First-principles data

cassiterite (SnO2) by DFT-LDA => volume 11.7 Å³/atom; vs lab value: volume = 11.91 Å³/atom (diffraction)
SiGe (P3m1, no. 156) by PET-OMat-S (machine-learned potential) => volume 22.0 Å³/atom
Fe2Co3Pt3 (P-4m2) by EAM (force field) => volume 12.4 Å³/atom
cubic Ba2BiTaO6 (Fm-3m, no. 225), +1% uniaxial strain along [001] by PET-OMat-S (machine-learned potential) => volume 16.5 Å³/atom
NaCuV2O6 (C2/c, no. 15) by PBE+U => volume 14.6 Å³/atom
Ga3AlN4 (P3m1) by DFT-LDA => volume 11.2 Å³/atom
TiRu3Al6 (Amm2, no. 38), at 5 GPa by DFT (PBEsol) => volume 13.6 Å³/atom
HfZr2NbS8 (Pmm2, no. 25) by DFT (PBEsol) => volume 19.4 Å³/atom